Crystal, Symmetry, experiment, Theory, Volume [Å³ per atom]
LaYSc2O8, Cm, -, SevenNet-0 (machine-learned potential), 12.7
Na, Im-3m, "volume = 37.71 Å³/atom (5 K, diffraction)", PBEsol, 36.3
triclinic Al₂Sn₂Si₂O₁₁, P1̄, -, rev-vdW-DF2, 14.3
orthorhombic SrEuAg₂Cu₂Ge₄, C222, -, r2SCAN, 19.6